Calculated properties

formula	symmetry	measured	theory	cell volume per atom [Å^3/atom]
C6H2B2Cl2Se4	P-1, no. 2	-	rVV10	18.7
C18H10Cl2N2O4	P21/c, no. 14	volume = 10.73 Å³/atom (300 K, diffraction)	r2SCAN+rVV10	9.8
Sn2GeO3	C2/c, no. 15	-	PBEsol	15.4
EuPd3B	Pm-3m, no. 221	volume = 14.78 Å³/atom (diffraction)	PBEsol+U	16.0